DFT results

1. BaSrZnLaTe$_{4}$ (P2/m, No. 10): PBEsol volume 33.6 Å³/atom
2. AuPd$_{2}$NiSn$_{2}$ (P3m1, No. 156): PBEsol volume 16.2 Å³/atom
3. Ru2SiGe (Fm-3m): optPBE-vdW volume 13.5 Å³/atom
4. Pt3O8 (R-3), -1% biaxial strain in the (0001) plane: PBEsol volume 10.4 Å³/atom
5. triclinic CaGe$_{2}$O$_{5}$: rigid-ion Morse (force field) (remark: doubtful) volume 11.8 Å³/atom; vs experiment: volume = 11.35 Å³/atom (diffraction)
6. ZrSn$_{2}$S$_{2}$Se$_{4}$ (Cm, No. 8), pressurized to 1 GPa: optPBE-vdW volume 25.6 Å³/atom
7. Bi$_{2}$Si$_{3}$O$_{9}$ (P6$_{3}$/m, No. 176), +2.4% axial strain in the [1$\bar{1}$00] direction: PET-OMAD-S (machine-learned potential) volume 13.9 Å³/atom
8. Mo$_{3}$S$_{2}$Se$_{2}$Te$_{2}$ (P3m1, No. 156): r²SCAN+D3(BJ) volume 21.7 Å³/atom